rMS-RPBEl gives Zn-site Ga (4-fold site) in CrZnSF₅ (space group P1) (sublattice concentration 1/4) a largest spin moment on one atom of 2.870 μB.
r2SCAN+D3(BJ)-ATM gives the (112̄0) surface plane of SrZn₂F₆ (space group P3̄1m) (film thickness 8.0 Å) a calculated smallest direct gap of 5.081 eV.
LDA gives a freestanding sheet of MgV₂O₂F₈ (space group C2/m) (2-layer stack) an electron affinity of 6.59 eV.
HSE06 gives Rh-site Fe in MgTiIrRh (space group F4̄3m) (sublattice concentration 1/8) (remark: doubtful) a density of states within about 0.4 eV of the Fermi level of 0.205 states/eV per atom.
PBEsol predicts that GdOCl (space group P4/nmm) has a lattice constant a of 3.900 Å and a lattice constant c of 6.649 Å. Experimentally, it has a = 3.95, c = 6.672 Å (powder X-ray diffraction).
r2SCAN+rVV10 gives the (010) surface plane of BaMnF₄ (space group Cmc2₁) (film thickness 22.6 Å) (remark: not the ground state) a net moment of 0.83 μB/atom.
r2SCAN+SOC gives the (001) surface plane of Ti₂Ga (space group Cmcm) (film thickness 6.8 Å) (remark: doubtful: it includes the strain energy of another functional's geometry) a surface energy of 1.97 J/m2.
rev-vdW-DF2 predicts that the (100) surface plane of Ca₄Pd₂N (space group I4/mmm) (film thickness 4.7 Å) (remark: doubtful: it includes the strain energy of another functional's geometry) has a surface energy of 0.72 J/m2.
r²SCAN predicts that Sn-site Si in cubic Ca₂Sn (sublattice concentration 1/8) has a lattice constant a of 7.497 Å, a mean distance from the doped site to its 8 nearest neighbours of 3.180 Å and a change in volume per atom of -1.855 %.
HSE06 predicts that the (001) surface plane of VMo₄ (space group C2/m) (film thickness 8.0 Å) has a density of states within about 0.2 eV of the Fermi level of 0.535 states/eV per atom.
PBEsol predicts that the (010) surface of Y6In5Ga (space group Cmmm) (15.6 Å film) has a work function of 3.77 eV.
HSE06 gives Hg-site Sb (site 2 of 2) in MgHgZnS₃ (space group P3m1) (sublattice concentration 1/6) a calculated widest gap near the Fermi level of 1.209 eV and a calculated gap between filled and empty levels of 0.000 eV.
r²SCAN predicts that the (001) surface plane of Ti₂VC₂ (space group C2/m) (film thickness 11.0 Å) has a mean distance to the nearest neighbour of 1.975 Å, a distance between the film's outermost nuclei of 9.742 Å and a shortest distance between two atoms of 1.806 Å.
r²SCAN predicts that Sr3ZnTaNbO9 (space group P3m1) has an energy of formation of -3.09 eV/atom.
HSE06 predicts that ordered CdS₀.₂Te₀.₈ (space group Cm) has a volume of 33.1 Å³/atom.
PBEsol predicts that the (0001) surface plane of quartz (SiO₂) (space group P3₂21) (film thickness 9.1 Å) has an ionization energy of 8.36 eV. As measured, SiO2 (amorphous) has an ionisation energy of 9.4 eV.
PBEsol gives Ti₆C₃S₂ (space group C2/m) a density of states within about 0.4 eV of the Fermi level of 0.500 states/eV per atom and a highest zone-centre vibration of the computed cell of 658.6 cm⁻¹.
MS0 predicts that a (0001) surface slab of Pt₂Cu (~13 Å thick) (remark: doubtful) has a density of states within about 0.2 eV of the Fermi level of 1.040 states/eV per atom.
r²SCAN gives the (10-11) surface of SrAl2Ge2O8 (space group P-3) (11.9 Å film) a calculated smallest direct gap of 2.625 eV.
HSE06 gives the (001) surface of MnAlSi (space group P4/nmm) (17.1 Å film) a calculated band gap of 0.00 eV.
PBEsol gives the (110) surface plane of ordered PdIn₀.₅Al₀.₅ (space group P4/mmm) (film thickness 17.3 Å) a work function of 4.66 eV.
PBEsol+DMFT gives a freestanding sheet of CrAlSe₃ (space group Cmc2₁) (2-layer stack) a largest lasting moment of a d shell in the paramagnet of 3.258 μB and a largest instantaneous moment of a d shell of 3.454 μB.
HSE06 gives Cl substituting for O (site 2 of 2) in a sheet of CoSb2O3Br2 (1 in 12) (remark: not the ground state; doubtful) an electron affinity of 3.94 eV.
r²SCAN gives the (110) surface of HfGe2 (space group Cmcm) (14.7 Å film) a surface energy of 1.56 J/m2.